First-principles data

compound	symmetry	system	theory	remark	result	expt.
IrMnSi	No. 62	(010) surface, 3.9 Å thin film	PBE	-	DOS within ~0.2 eV of EF 0.834 states/eV per atom; spin polarization near the Fermi level -42.24 %; largest atomic spin magnetic moment 3.754 Bohr magnetons	-
Pt3NiCo4B4	No. 38	-	PET-OMat-S (machine-learned potential)	-	formation enthalpy -0.10 eV/atom	-
NbTaMgO6	No. 113	neutral Mg antisite on the Ta site (Mg_Ta), 36-atom supercell	PBE	doubtful	M_tot per cell 0.000 Bohr magnetons; largest atomic spin magnetic moment 0.000 Bohr magnetons	-
Al2NiTa	No. 119	Zn at the Ni position (Zn_Ni), 1 in every 9 substituted	PBE	-	unit cell dimension a 3.807 Å; c 8.248 Å; avg. dopant–NN distance (12 neighbors) 2.808 Å; change in cell volume per atom 0.816 %	-
Al2YN3	No. 36	(110) surface, 5.0 Å thin film	PET-OMat-S (machine-learned potential)	-	surface energy per unit area 1.50 J m-2	-
CsPbBrCl2	P4/mmm	-	GW (G₀W₀@PBE)	-	calculated bandgap 2.90 eV	CsPbBrCl2 (alloy, Pnma): band gap = 2.88 eV
NiPt3Si4	No. 6	-	PBEsol	-	formation enthalpy -0.70 eV/atom	-
ordered HgS0.5Se0.5	No. 156	(11-20) surface, 6.4 Å thin film	HSEsol	-	electron affinity χ 4.28 eV	-